CsBe2(BO3)F2 (R32): theory against experiment

### Volume
| source | value | notes |
|---|---|---|
| expt. | 13.58 Å³/atom | 293 K, diffraction |
| SevenNet-l3i5 (machine-learned potential) | 14.16 Å³/atom | calculated |
| DFT (PBE) | 14.17 Å³/atom | calculated |
| MACE-MPA-0 (machine-learned potential) | 14.55 Å³/atom | calculated |
| PET-MAD-S 1.6 (machine-learned potential) | 13.57 Å³/atom | calculated |
| r2SCAN meta-GGA | 13.62 Å³/atom | calculated |
| r2SCAN+D3(BJ) | 13.37 Å³/atom | calculated |
| DFT (PBEsol) | 13.55 Å³/atom | calculated |
| PET-OMAD-S (machine-learned potential) | 13.53 Å³/atom | calculated |
| r2SCANh | 13.56 Å³/atom | calculated |
| r2SCAN+rVV10 | 13.32 Å³/atom | calculated |
| HSE06 hybrid DFT | 13.82 Å³/atom | calculated |

### Lattice constant a
| source | value | notes |
|---|---|---|
| expt. | 4.439 Å | single crystal |
| expt. | 4.457 Å | 293 K, diffraction |
| DFT (PBE) | 4.493 Å | calculated |
| DFT (PBEsol) | 4.466 Å | calculated |
| r2SCAN meta-GGA | 4.459 Å | calculated |

### Lattice constant c
| source | value | notes |
|---|---|---|
| expt. | 21.31 Å | 293 K, diffraction |
| expt. | 21.125 Å | single crystal |
| DFT (PBE) | 21.88 Å | calculated |
| r2SCAN meta-GGA | 21.36 Å | calculated |
| DFT (PBEsol) | 21.18 Å | calculated |